Fe2Mo3O8 (P63mc)
functional: HSEsol
lattice parameter a: 5.704 Å
unit-cell edge length c: 10.017 Å
measured: a = 5.773, c = 10.054 Å (hexagonal kamiokite, paramagnetic, 300 K, powder X-ray diffraction refinement)

GdAs (gadolinium monoarsenide) (Fm3̄m)
functional: HSE06+D3
lattice parameter a: 5.785 Å
measured: a = 5.864 Å

pyrite-type manganese ditelluride (Pa3̄)
functional: GGA-PBE
lattice parameter a: 6.614 Å
measured: a = 6.943 Å

Eu₂O₂(SO₄) (europium oxysulfate) (C2/c)
functional: RPBE
lattice parameter a: 13.999 Å
lattice constant b: 4.316 Å
unit-cell edge length c: 8.414 Å
beta: 107.99 degrees

rutile (titania)
functional: r2SCAN+D3
lattice parameter a: 4.582 Å
unit-cell edge length c: 2.949 Å
measured: a = 4.594, c = 2.959 Å (rutile)

MnGeO₃ (manganese metagermanate) (Pbca)
functional: r²SCAN
lattice parameter a: 5.466 Å
lattice constant b: 19.298 Å
unit-cell edge length c: 9.253 Å
measured: a = 5.437, b = 19.245, c = 9.228 Å (diffraction, on the paper's own axes)

holmium orthoferrite (HoFeO₃)
functional: r2SCAN+D3
lattice parameter a: 5.577 Å
lattice constant b: 7.546 Å
unit-cell edge length c: 5.218 Å
measured: a = 5.591, b = 7.602, c = 5.278 Å (diffraction, on the paper's own axes)

SrMgF4 (P21)
functional: revTPSS
lattice parameter a: 7.550 Å
lattice constant b: 16.956 Å
unit-cell edge length c: 7.837 Å
beta: 104.94 degrees

Sb2O3 (Fd-3m)
functional: GGA-PBEsol
lattice parameter a: 11.065 Å
measured: a = 11.108 Å (alpha, cubic senarmontite, 20 K, powder neutron diffraction)

wurtzite ZnS (P63mc)
functional: r2SCAN0
lattice parameter a: 3.810 Å
unit-cell edge length c: 6.242 Å
measured: a = 3.82, c = 6.238 Å (wurtzite)

Co1 Li3 Mn1 Ni1 O6 (C2)
functional: r2SCANh
lattice parameter a: 4.939 Å
lattice constant b: 8.529 Å
unit-cell edge length c: 4.995 Å
beta: 109.40 degrees

CdSb-type zinc monoarsenide
functional: MS2
lattice parameter a: 5.617 Å
lattice constant b: 7.175 Å
unit-cell edge length c: 7.491 Å
measured: a = 5.673, b = 7.275, c = 7.557 Å (300 K, diffraction, on the paper's own axes)

Pb1 Te3 Tl4 (I4/mcm)
functional: SCAN
lattice parameter a: 8.895 Å
unit-cell edge length c: 13.260 Å
measured: a = 8.856 Å (tetragonal)

tetragonal bismuthyl bromide
functional: r2SCAN0
lattice parameter a: 3.899 Å
unit-cell edge length c: 8.526 Å
measured: a = 3.92, c = 8.09 Å (PbFCl type)

Be₂C (diberyllium carbide) (Fm3̄m)
functional: GGA-PBEsol
lattice parameter a: 4.316 Å
measured: a = 4.34 Å (CaF2 type)

Ag1 As1 Se2 (R3̄m)
functional: AM05
lattice parameter a: 3.866 Å
unit-cell edge length c: 19.126 Å
measured: a = 3.915, c = 20.376 Å (diffraction)

VMoO5 (P4/n)
functional: rev-vdW-DF2
lattice parameter a: 6.608 Å
unit-cell edge length c: 4.351 Å
measured: a = 6.608, c = 4.265 Å

brucite magnesium dihydroxide (P3̄m1)
functional: r2SCAN+rVV10
lattice parameter a: 3.134 Å
unit-cell edge length c: 4.612 Å
measured: a = 3.147, c = 4.769 Å (brucite, 299 K, X-ray diffraction)

Ga4 S7 Sn1 (Pc)
functional: vdW-DF-cx
lattice parameter a: 7.246 Å
lattice constant b: 6.349 Å
unit-cell edge length c: 12.402 Å
beta: 106.80 degrees
measured: a = 7.269, b = 6.361, c = 12.408 Å (293 K, X-ray diffraction, on the paper's own axes)

CaC2-type LuC2 (I4/mmm)
functional: revPBE+D3
lattice parameter a: 3.527 Å
unit-cell edge length c: 6.010 Å
measured: a = 3.563, c = 5.964 Å (CaC2 type, 297 K, neutron diffraction)

linnaeite (cobalt(II,III) sulfide)
functional: PBE+U
lattice parameter a: 9.599 Å
measured: a = 9.435 Å (D7_2)

Cu1 Rb2 S4 V1 (Fddd)
functional: RPBE
lattice parameter a: 5.531 Å
lattice constant b: 14.178 Å
unit-cell edge length c: 25.031 Å
measured: a = 5.448, b = 13.31, c = 23.431 Å (293 K, diffraction, on the paper's own axes)

chalcopyrite CuGaSe2 (I-42d)
functional: r2SCAN0
lattice parameter a: 5.613 Å
unit-cell edge length c: 11.030 Å
measured: a = 5.619, c = 11.026 Å (293 K, X-ray diffraction)

jamesonite Pb₄FeSb₆S₁₄
functional: rVV10
lattice parameter a: 3.983 Å
lattice constant b: 19.427 Å
unit-cell edge length c: 15.841 Å
beta: 91.35 degrees

Aurivillius-phase strontium bismuth niobium oxide (Cmc2₁)
functional: GGA-PBE
lattice parameter a: 25.345 Å
lattice constant b: 5.625 Å
unit-cell edge length c: 5.667 Å
measured: a = 25, b = 5.506, c = 5.506 Å (diffraction, on the paper's own axes)

Na (elemental sodium) (Im3̄m)
functional: vdW-DF2
lattice parameter a: 4.140 Å
measured: a = 4.23 Å (bcc)

D024 HfPd₃ (P6₃/mmc)
functional: RPBE
lattice parameter a: 5.713 Å
unit-cell edge length c: 9.377 Å
measured: a = 5.606, c = 9.211 Å (TiNi3 type)

dolerophanite (copper(II) oxysulfate)
functional: r²SCAN
lattice parameter a: 9.352 Å
lattice constant b: 6.302 Å
unit-cell edge length c: 7.670 Å
beta: 122.55 degrees
measured: a = 9.355, b = 6.312, c = 7.628 Å (monoclinic dolerophanite, C2/m setting, x-ray diffraction, on the paper's own axes)

hexagonal P4O10 (R3c)
functional: PBE0
lattice parameter a: 11.313 Å
unit-cell edge length c: 13.855 Å
measured: a = 10.2, c = 13.5 Å (diffraction)

AlB2-type uranium diboride
functional: r2SCANh
lattice parameter a: 3.085 Å
unit-cell edge length c: 4.040 Å
measured: a = 3.131, c = 3.987 Å (AlB2 type)

BaNd2ZnO5 (I4/mcm)
functional: HSEsol
lattice parameter a: 6.699 Å
unit-cell edge length c: 11.443 Å
measured: a = 6.76, c = 11.546 Å (tetragonal, x-ray powder Rietveld refinement)

B27-titanium monoboride
functional: vdW-DF2
lattice parameter a: 6.192 Å
lattice constant b: 3.072 Å
unit-cell edge length c: 4.625 Å
measured: a = 6.14, c = 4.57 Å (polycrystal, Debye-Scherrer X-ray powder diffraction, on the paper's own axes)